crystal & space group & case & expt. & theory & remark & calculated band gap [eV] \\
\hline
tetragonal Cs$_2$AgBiCl$_6$ & #123 & P4/mmm configuration, 67% heteroatomic pairs & Cs2AgBiCl6 (cubic double perovskite, Fm-3m): band gap 2.77 eV (powder, optical absorption) & DFT-PBEsol & - & 0.3 \\
trigonal ordered In$_{0.5}$Ga$_{0.5}$Se$_{0.875}$Te$_{0.125}$ & #156 & - & - & rev-vdW-DF2 & doubtful: the gap is so narrow that the bands may be crossed or inverted & 0.1 \\
MgV3N & Pm-3m & on the lattice of MgTi3N & - & DFT-HSE06 & - & 0.0 \\
FeC4N6 & P42/mnm & - & - & DFT-HSE06 & - & 3.4 \\
Cu2GeS3 & Imm2 & - & Cu2GeS3 (Cc): band gap 1.59 eV (exciton photoluminescence) & r2SCAN-L & - & 0.0 \\
monoclinic PtCu$_5$ & #10 & - & - & DFT-r2SCAN & - & 0.0 \\
magnetite (Fe$_3$O$_4$) & - & +2% [110] uniaxial strain, lateral dimensions fixed & - & DFT-HSE06 & - & 0.0 \\
rhombohedral Mg$_3$La$_4$Sn & #166 & - & - & DFT-HSE06 & - & 0.0 \\
tetragonal MoCrIr$_6$ & #123 & - & - & MS0 & - & 0.0 \\
Ga2AlPAs2 & Imm2 & -2% biaxial strain in the (010) plane & - & HSE06@PBE & - & 1.7 \\
rhombohedral TaTe$_2$ & #166 & - & TaTe2 (C2/m): band gap 0 eV (metallic, no gap) & r2SCAN+D3(BJ) & - & 0.0 \\
tetragonal Rb$_2$NbSeCl$_5$ & #107 & - & - & DFT-HSE06 & - & 2.7 \\
rhombohedral Sc$_2$YSe & #160 & - & - & DFT-r2SCAN & - & 0.0 \\
monoclinic BiS$_2$ & #12 & ε_[001] = -0.8%, uniaxial & BiS2 (monoclinic high-pressure phase, C2/m): band gap 1.1 eV (powder, UV-Vis-NIR spectroscopy) & HSE06+D3(BJ) & - & 1.7 \\
tetragonal GaAl$_4$N$_2$As$_3$ & #119 & 12 GPa & - & r2SCAN-L & - & 0.0 \\
orthorhombic LiCoCl$_3$ & #36 & alternating spin-up and spin-down (001) planes & - & rev-vdW-DF2 & - & 0.5 \\
rhombohedral Li$_4$CuBr$_5$ & #160 & ε_[11-20] = +2%, uniaxial & - & DFT-r2SCAN & - & 2.0 \\
monoclinic ordered Hf$_{0.5}$Zr$_{0.5}$O$_3$ & #6 & - & - & B3PW91 & - & 5.7 \\
tetragonal ZrSnSi$_2$O$_8$ & #82 & - & - & MS-B86bl & - & 3.2 \\
orthorhombic ordered Ge$_{0.5}$Sn$_{0.25}$Si$_{0.25}$O$_2$ & #47 & +2% [001] uniaxial strain, lateral dimensions fixed & - & GW (G0W0 from PBEsol) & - & 3.5 \\
orthorhombic GaB$_2$Sb$_3$ & #44 & - & - & DFT-HSE06 & - & 0.6 \\
trigonal ordered HgSe$_{0.5}$Te$_{0.5}$ & #156 & - & - & DFT-HSE06 & - & 0.0 \\
rhombohedral Pt$_5$Au$_3$ & #166 & - & - & TM & - & 0.0 \\
orthorhombic ordered Hf$_{1.5}$Zr$_{0.5}$Sb$_2$O & #38 & - & - & DFT-HSE06 & - & 0.0 \\